DFT results

DFT-PBEsol gives monoclinic Rb2Pb2S3 (C2/m) an average volume per atom of 33.5 Å^3/atom.

rVV10 gives rhombohedral SiSTe (R-3m) ((0001) plane strained biaxially by -1.5%) an average volume per atom of 22.9 Å^3/atom.

PET-OMat-S (machine-learned potential) predicts that tetragonal YAlIn2N4 (P-42m) has an average volume per atom of 15.1 Å^3/atom.

r2SCAN+rVV10 predicts that Al2Si2TeS (P2/m) has an average volume per atom of 24.4 Å^3/atom.

rMS-RPBEl predicts that AgGaPH (P3m1) has an average volume per atom of 16.7 Å^3/atom.

PET-OMAD-S (machine-learned potential) predicts that orthorhombic HfNi5 (Cmmm) ((100) plane strained biaxially by +1.5%) has an average volume per atom of 11.9 Å^3/atom.

DFT-r2SCAN predicts that wurtzite-stannite Cu2CdSiS4 (5 GPa) has an average volume per atom of 18.1 Å^3/atom. Experimentally, Cu2CdSiS4 (Pmn21) at ambient pressure has a volume of 19.24 Å³/atom (diffraction).

r2SCAN+D3(BJ)-ATM gives YScO4 (Cm) (at 3 GPa) an average volume per atom of 11.5 Å^3/atom.

GFN1-xTB (tight binding) gives spinel zinc gallium oxide (+1.5% [110] uniaxial strain) an average volume per atom of 11.8 Å^3/atom.

DFT-r2SCAN predicts that tetragonal YZrCu (P4/nmm) has an average volume per atom of 22.6 Å^3/atom.

DFT (LDA) predicts that L12 PtPd3 has an average volume per atom of 14.3 Å^3/atom.

SevenNet-0 (machine-learned potential) gives hexagonal TaRu7 (P-6m2) an average volume per atom of 14.5 Å^3/atom.

r2SCAN+D3(BJ)-ATM gives LiNbO2 (P63/mmc) (+2% biaxial strain in the (10-10) plane) an average volume per atom of 9.7 Å^3/atom. In experiments on unstrained LiNbO2 (P63/mmc), the volume is 9.66 Å³/atom (diffraction).

vdW-DF-cx gives orthorhombic SrCaCdAsP (Cmc2_1) an average volume per atom of 25.0 Å^3/atom.

DFT-r2SCAN gives rhombohedral In2Ga2Al3P7 (R3m) an average volume per atom of 21.9 Å^3/atom.

OFR2 gives orthorhombic Al5Ga (Cmmm) an average volume per atom of 16.0 Å^3/atom.

r2SCAN+SOC gives orthorhombic Sc4Ag4AlIn3 (Imm2) an average volume per atom of 20.3 Å^3/atom.

DFT-PBEsol predicts that orthorhombic GaAlAsSb (Pmc2_1) has an average volume per atom of 25.7 Å^3/atom.

DFT-PBEsol predicts that GeO2 (I-4m2) has an average volume per atom of 17.1 Å^3/atom. In experiments on GeO2 (P42/mnm), the volume is 9.23 Å³/atom (diffraction).

MS-PBEl predicts that Mn2CoSn (F-43m) (+2% biaxial strain in the (111) plane) has an average volume per atom of 15.2 Å^3/atom.

HISS predicts that tetragonal BaPt2In2 (I4/mmm) (3 GPa) has an average volume per atom of 23.4 Å^3/atom.

MACE-MPA-0 (machine-learned potential) predicts that tetragonal Y3Au2Zn (P4/mmm) has an average volume per atom of 23.3 Å^3/atom.

DFT-PBEsol gives LiCu2VSe3S (Cm) an average volume per atom of 22.5 Å^3/atom.

DFT-PBEsol predicts that Hf2Ta2CN3 (P3m1) has an average volume per atom of 11.1 Å^3/atom.